Simulation summary

1. manganese gallate (MnGa<sub>2</sub>O<sub>4</sub>) in Fd-3m, neutral gallium vacancy defect, supercell of 28 atoms: DFT-PBE (remark: doubtful) net spin magnetisation per cell 0.002 μB, largest single-site spin moment (m<sub>max</sub>) 3.819 μB
2. Mg<sub>2</sub>PtAg in P4/mmm: MACE-MPA-0 (machine-learned potential) heat of formation -0.57 eV per atom
3. TiGe2O6 in C2: DFT-r2SCAN heat of formation -2.27 eV per atom
4. ThS in Fm-3m, (110) surface, 6.0 Å film: DFT-r2SCAN work function 3.04 eV; vs experimental value: ThS (Fm-3m): work function = 3.4 eV (Richardson value, A = 100 A/cm2K2, thermionic emission)
5. 3R-MoSSe in R3m, sheet, 2 layers: DFT-PBE (remark: doubtful) ionisation energy 4.40 eV
6. WMoTe<sub>4</sub> in C2/m, 2D sheet, number of layers: 1: HSE06@PBE calculated lowest direct bandgap 1.610 eV
7. Al<sub>4</sub>Ga<sub>2</sub>Se<sub>5</sub>S, 2D sheet: PET-MAD-S 1.6+D3(BJ) (machine-learned potential) (remark: doubtful: the cell and its end members may not have kept one structure) enthalpy of mixing from the two-dimensional end members Al<sub>6</sub>Se<sub>5</sub>S and Ga<sub>6</sub>Se<sub>5</sub>S of the same structure type -10.87 meV/atom
8. L21 AuAgZn<sub>2</sub>, (110) facet, 6.6 Å thick layer: DFT-PBEsol work function 4.73 eV
9. Sn4S5Se3 in Pm: PBE+D3(BJ) unit-cell parameter a 5.888 Å, unit-cell parameter b 3.732 Å, lattice constant c 12.89 Å, ρ<sub>calc</sub> 5.111 g/cm^3, average nearest-neighbor distance ⟨d<sub>NN</sub>⟩ 2.615 Å, angle β between the conventional lattice vectors a and c 90.34 degrees
10. ScAg<sub>2</sub> in I4/mmm: DFT-PBE mean density of states in a window of roughly ±0.2 eV centred on E<sub>F</sub> 0.425 states/eV per atom, average electron speed at the Fermi level 4.954 10⁵ m/s
11. CdO in Fm-3m, (001) surface, 9.4 Å film: DFT-PBEsol γ<sub>surf</sub> 0.68 J/m²; vs experimental value: CdO (Fm-3m): mean surface energy = 0.5 J/m² (rough surface enthalpy from heat of dissolution of powder, heat of solution calorimetry)
12. FeCoNi in I4mm: DFT-PBE bulk modulus B<sub>0</sub> 184 GPa; vs experimental value: FeCoNi (alloy, Fm-3m): bulk modulus = 177 GPa (from single-crystal sound velocities)
13. lithium borocarbide (LiBC) in P6<sub>3</sub>/mmc, (11-20) facet, 6.9 Å thick layer: DFT-PBEsol ionisation energy 4.44 eV
14. SnGe<sub>2</sub>Te<sub>3</sub> in Cm: DFT-HSE06 calculated lowest direct bandgap 0.732 eV
15. GeBi2Te4 in R-3m, neutral Cu interstitial, 28-atom cell: rVV10 calculated maximum gap around the Fermi energy 0.308 eV, calculated ε(lowest unoccupied) − ε(highest occupied) 0.000 eV; vs experimental value: undoped GeBi2Te4 (R-3m): band gap = 0.2 eV
16. fluorite cadmium fluoride, (110) facet, 3.9 Å thick layer: HSE06@PBE calculated energy band gap 5.22 eV; vs experimental value: bulk CdF2 (Fm-3m): band gap = 8.0 eV (approximate value)
17. GaInAsSb in P3m1: PET-OMat-S (machine-learned potential) V/N 29.9 Å^3/atom
18. Ni in Fm-3m, (110) surface, 8.7 Å film: DFT-PBE magnetization M 0.67 μ_B/atom
19. W<sub>2</sub>MoS<sub>3</sub>Se<sub>3</sub>, 2D sheet: HSE06@PBE (remark: doubtful) ionisation energy 5.44 eV
20. SnGeS<sub>4</sub> in P2/m: PBE+D3(BJ) mean interlayer spacing ⟨d⟩ 5.769 Å
21. 2H-NbS2 in P63/mmc: PBE+D2 mean density of states in a window of roughly ±0.2 eV centred on E<sub>F</sub> 0.867 states/eV per atom
22. SnSiGe<sub>2</sub> in R3m, (11-20) facet, 8.4 Å thick hydrogen-passivated film: DFT (LDA) (remark: doubtful: it includes the strain energy of another functional's geometry) E<sub>surf</sub> with the bulk solid and H<sub>2</sub> molecules as reference states 0.102 J/m²
23. wurtzite boron nitride, (11-20) facet, 3.8 Å thick layer: HSE06@PBE ionisation energy 7.09 eV
24. α-MoCl3 in C2/m, sheet, 1 layer: rev-vdW-DF2 cleavage energy 0.23 J/m²
25. TiGeO<sub>4</sub> in Cmmm, (010) facet, 12.9 Å thick layer: DFT-HSE06 calculated lowest direct bandgap 2.888 eV
26. In4TeSeS2 in P3m1, No. 156: r²SCAN+D3(BJ)-ATM bulk modulus B<sub>0</sub> 26 GPa
27. CuAl<sub>4</sub> in Immm, (001) facet, 14.0 Å thick layer: PET-MAD-S 1.6 (machine-learned potential) γ<sub>surf</sub> 1.18 J/m²
28. GaInAsBi in P3m1, (11-20) facet, 6.5 Å thick layer: DFT (LDA) γ<sub>surf</sub> 0.49 J/m²
29. H2Cd2O2BrCl in P3m1, (11-20) surface, 5.5 Å film: DFT-HSE06 calculated energy band gap 4.19 eV
30. NbWMo2Se8 in Pmm2, As substituting for Se (site 1 of 4), 1 in 16: rev-vdW-DF2 substitutional energy 1.60 eV
31. InGa<sub>3</sub>Se<sub>4</sub> in P3m1, lead replacing indium, 1 out of 4: revPBE+D3(BJ) (remark: doubtful: it includes the strain energy of another functional's geometry) substitutional energy 1.41 eV
32. SnBiInTe<sub>4</sub> in R3m, 2D sheet, number of layers: 1: DFT (LDA) cleavage energy 0.37 J/m²